Computed values

Formula & Space group & Case & Functional & Mean-field Néel temperature by the fit to orders [K] & Curie-Weiss temperature by the fit to orders [K] & Magnon bandwidth by the fit to orders [meV] & Magnon speed by the fit to orders [km/s] & observed \\
\hline
beta-BiFeO3 & Pnma & transition: Néel & r²SCAN+U+rVV10 fit to orders & 751 & -871 & 77 & 25.9 & BiFeO3 (R3c): highest magnon energy = 72.5 meV (at 5 K, by inelastic neutron scattering, on co-aligned single crystals) \\
Ca2FeAlO5 & Ima2 & transition: Néel & r²SCAN+U fit to orders & 805 & -932 & 83 & 33.8 & - \\